{"formula": "Bi3GaSe6", "sg": "R3m", "case": "at the lattice parameters of Bi3InSe6", "xc": "HSE06+D3(BJ)", "theoretical bandgap [eV]": 0.61}
{"formula": "Sc2InYN4", "sg": "Cmmm", "xc": "HSE06", "theoretical bandgap [eV]": 1.84}
{"formula": "Co2B", "sg": "C2/m", "observed": "Co2B (I4/mcm): band gap 0 eV (a metal, no gap)", "xc": "PBEsol", "theoretical bandgap [eV]": 0.00}
{"formula": "Ni2CuGa", "sg": "P4/mmm", "xc": "HSE12s", "theoretical bandgap [eV]": 0.00}
{"formula": "Li2SrSiS4", "sg": "I-42m", "observed": "band gap 3.94 eV (powder, 295 K, diffuse reflectance)", "xc": "PBEsol", "theoretical bandgap [eV]": 2.57}
{"formula": "GaAl2N3", "sg": "P3m1", "case": "(0001) biaxial strain, ε = -1%", "observed": "GaAl2N3 (alloy, P63mc): band gap 4.87 eV (film, optical transmittance and reflectance)", "xc": "MS-PBEl", "theoretical bandgap [eV]": 3.20}
{"formula": "GdScO3", "sg": "Pnma", "case": "+2% uniaxial strain along [100]", "xc": "HSE06", "theoretical bandgap [eV]": 6.04}
{"formula": "F", "sg": "P63/m", "xc": "GW (G₀W₀@PBEsol)", "theoretical bandgap [eV]": 11.12}
{"formula": "Ni4Ag4Ge", "sg": "I4/mmm", "xc": "PBEsol", "theoretical bandgap [eV]": 0.00}
{"formula": "CsPbBr3", "sg": "R-3c", "case": "(0001) biaxial strain, ε = +3%", "xc": "PBEsol", "theoretical bandgap [eV]": 1.73}
{"formula": "Ti3Cu2", "sg": "I4/mmm", "xc": "HSE12s+SOC", "theoretical bandgap [eV]": 0.00}
{"formula": "Zn5CdSe6", "sg": "P31m", "observed": "Zn5CdSe6 (alloy, F-43m): band gap 2.43 eV (295 K, free-exciton photoluminescence)", "xc": "PBEsol", "theoretical bandgap [eV]": 1.09}
{"formula": "SrCa3Sb4N4", "sg": "Cm", "xc": "PBEsol", "theoretical bandgap [eV]": 0.00}
{"formula": "CsPbSbBr6", "sg": "P312", "xc": "WC", "theoretical bandgap [eV]": 2.72}
{"formula": "Si4Ge3Sn", "sg": "Pm", "xc": "LDA", "theoretical bandgap [eV]": 0.00}
{"formula": "ordered Mg0.375Cd0.625S", "sg": "R3m", "xc": "HSE06", "theoretical bandgap [eV]": 2.66}
{"formula": "SnPb5SiO8", "sg": "Imm2", "xc": "PBEsol", "theoretical bandgap [eV]": 1.73}
{"formula": "stannite-type Cu2ZnGeTe4", "case": "-4.5% strain along [110], no Poisson relaxation", "xc": "r²SCAN", "theoretical bandgap [eV]": 0.00}
{"formula": "ordered KSe0.5S0.5", "sg": "P63mc", "xc": "optPBE-vdW", "theoretical bandgap [eV]": 1.17}
{"formula": "IrPS", "sg": "P213", "xc": "HSE03", "theoretical bandgap [eV]": 2.49}
{"formula": "PNO", "sg": "Cc", "xc": "B1WC", "theoretical bandgap [eV]": 6.56}
{"formula": "LuCoH6", "sg": "R-3m", "case": "(0001) biaxial strain, ε = +0.75%", "xc": "WC", "theoretical bandgap [eV]": 1.09}
{"formula": "Sr2Au3Si", "sg": "Pmm2", "xc": "HSE06", "theoretical bandgap [eV]": 0.00}
{"formula": "cubic Cs2HfBr6", "case": "starting from the I4/m structure", "xc": "PBEsol", "theoretical bandgap [eV]": 3.17}
{"formula": "NaCuZnSnSe4", "sg": "I-4", "xc": "HSE06", "theoretical bandgap [eV]": 1.34}
{"formula": "Nb4S3Se5", "sg": "P3m1", "case": "-2.4% uniaxial strain along [1-100]", "xc": "HSE06+D3(BJ)", "theoretical bandgap [eV]": 0.00}
{"formula": "HgGa4P4Se", "sg": "R3m", "case": "(0001) biaxial strain, ε = +1.5%", "xc": "HSE06", "theoretical bandgap [eV]": 1.60}
{"formula": "ordered ZnS0.6Te0.4", "sg": "C2", "xc": "DD-r2SCANH", "theoretical bandgap [eV]": 2.93}
{"formula": "Sr2Sb2O2S3", "sg": "C2/m", "observed": "Sr2Sb2O2S3 (P21/c): band gap 2.44 eV (powder, diffuse reflectance)", "xc": "HSE06", "theoretical bandgap [eV]": 1.64}
{"formula": "Sn5Ge4Pb3", "sg": "Cm", "xc": "HSE06", "theoretical bandgap [eV]": 0.00}
{"formula": "cubic BaMoO3", "case": "-2% uniaxial deformation along [111]", "xc": "HSE06", "theoretical bandgap [eV]": 0.00}
{"formula": "Na2PbHgCl6", "sg": "R3", "xc": "DD-r2SCANH", "theoretical bandgap [eV]": 4.57}